DFT results

[PBE0] Fr2MoCuI6 (Fm-3m), at 1 GPa (remark: not the ground state): V/N = 37.1 Å3/atom
[AM05] GaBr2I (P6_3/mmc): hole effective mass (harmonic mean over directions) = 1.239 mₑ
[r²SCAN] TiV2Sb (Ama2), on the lattice of TiNb2Sb: density of states within about 0.2 eV of the Fermi energy = 1.372 states/eV per atom
[PET-MAD-S 1.6 (machine-learned potential)] LuH2S2Cl (P21/m): formation energy per atom = -1.30 eV/atom
[r²SCAN] CdHgS2 (R3m): theoretical band gap = 0.51 eV
[SevenNet-0 (machine-learned potential)] MnRh2Al3 (P4/mmm), biaxially strained by +1.5% in the (001) plane (remark: without LO-TO splitting): highest Γ-point phonon frequency = 370 cm^-1
[PET-OMat-S (machine-learned potential)] TiTa4Mo (C2/m) (remark: without LO-TO splitting): highest Γ-point phonon frequency = 223 cm^-1
[HSE06+BSE] methane (C2/c), at 4 gigapascals: binding energy of the first direct exciton = 1.247 eV, optical gap (lowest bright exciton) = 8.489 eV, RI at 589 nm (incl. excitons) = 1.656
[PBEsol] Cd2HgZnSe3S (Pmm2), +1.2% biaxial strain in the (001) plane: lowest optical phonon frequency at Γ (imaginary shown as negative) = 25.88 cm^-1
[PBEsol] bismuth niobate (Cmc2_1), uniaxial strain ε = +0.75% along [010]: V/N = 13.8 Å3/atom; vs measured: unstrained BiNbO4 (P-1): volume = 13.55 Å³/atom (diffraction)
[PET-OMat-S (machine-learned potential)] CoNi2Ga (P4/mmm): C44 = 102.7 GPa, Poisson's ratio (Hill) = 0.323
[r²SCAN] Al3GaS4Te2 (Cm): hole effective mass (harmonic mean over directions) = 1.728 mₑ, maximum zone-centre vibrational frequency of the computational cell = 464.8 cm^-1, alloy formation enthalpy from the I41md parent compounds Ga2S2Te and Al2S2Te = 0.400 meV per atom